Calculated properties

Hf2TiCN2 (P-3m1) | DFT (PBEsol) | elastic constant C33 487.6 GPa | elastic constant C44 202.6 GPa | ħω_p (directional average) 5.905 eV | in-plane Drude plasma frequency 6.015 eV | c-axis unscreened plasma energy 5.678 eV | ρ0λ averaged over transport directions 9.503 10⁻¹⁶ Ω m²
YZn (R-3m) | DFT (LDA) | calculated band gap 0.00 eV; vs expt.: YZn (Pm-3m): band gap = 0 eV (a metal, no gap)
MoAg (Pmma), fixed MoIr cell | vdW-DF | calculated band gap 0.00 eV
AlIn (P4/mmm) | DFT (PBEsol) | DOS near EF (about ±0.4 eV) 0.429 states/eV per atom | Γ-point frequency of the computational cell's topmost phonon branch 209.9 cm^-1
ZrWN (P3m1) | DFT (r2SCAN) (remark: without LO-TO splitting) | highest phonon wavenumber at q = 0 (without LO–TO splitting) 548 cm^-1
Nb2InC MAX phase | DFT (PBEsol) | volume 15.5 Å3/atom
Nb (Im-3m), at 10 GPa | PET-OMat-S (machine-learned potential) | volume 17.3 Å3/atom; vs expt.: Nb (Im-3m) at ambient pressure: volume = 17.98 Å³/atom (diffraction)
NaCl-type InP | DFT (PBE) (remark: doubtful) | Fermi velocity averaged over the Fermi surface 7.124 10⁵ m/s